SnSi4Ge2C (Pm), -1% biaxial strain in the (001) plane | r2SCAN | mean atomic volume: 19.2 Å3/atom
B4P3Sb (P3m1) | MACE-MPA-0 (machine-learned potential) (remark: without LO-TO splitting) | top zone-centre optical mode: 618 cm⁻¹
CdZnSSe (Pmm2), +1.2% biaxial strain in the (001) plane | r2SCAN | distance from Se to its farthest first-shell neighbor: 2.633 Å | lattice strain perpendicular to the (001) planes: -1.526 %
Lu2CCl2 (R-3m), at 3 GPa | SevenNet-l3i5+D3(BJ) (machine-learned potential) | mean atomic volume: 19.0 Å3/atom
Cd4ZnS4Se (R3m) | MACE-MPA-0 (machine-learned potential) | mean atomic volume: 25.8 Å3/atom
Zr4AlSiN2 (P-6m2) | HSE06 (remark: doubtful: it includes the strain energy of another functional's geometry) | enthalpy of formation: -1.21 eV/atom
TlGeI3 (R-3), on the lattice of TlSnI3 | PET-OMat-S (machine-learned potential) | softest optical mode frequency at q = 0 (negative if unstable): 16.07 cm⁻¹
InGa4As4P (Imm2) | PET-MAD-S 1.6 (machine-learned potential) (remark: without LO-TO splitting) | top zone-centre optical mode: 345 cm⁻¹
Mg2Hg2Se3Te (R3m), -1% biaxial strain in the (11-20) plane | r2SCANh | mean atomic volume: 29.0 Å3/atom
Ba2Ag2SeTeF2 (P4mm), +3% biaxial strain in the (100) plane | r2SCAN (remark: without LO-TO splitting) | top zone-centre optical mode: 247 cm⁻¹
CsKAuSb (Ama2) | LDA | effective mass of electrons: 0.37 mₑ
CdPb4Te5 (I4/mmm) | HSEsol | effective mass of electrons: 0.16 mₑ
ZrRuSi2 (R-3m) | PBEsol | enthalpy of formation: -0.76 eV/atom
cadmium sulfide CdS (P3121) | HISS (remark: doubtful: this method may have relaxed the cell to another structure than the given one) | softest optical mode frequency at q = 0 (negative if unstable): 19.83 cm⁻¹
Cs2HfBr5I (I4mm), -1% uniaxial strain along [110] | r2SCAN | mean atomic volume: 38.4 Å3/atom
wurtzite CdTe, -0.5% uniaxial strain along [0001] | M11-L | calculated band gap E_g: 2.03 eV [measured: CdTe (P63mc): band gap = 1.47 eV (film, UV-Vis absorption)]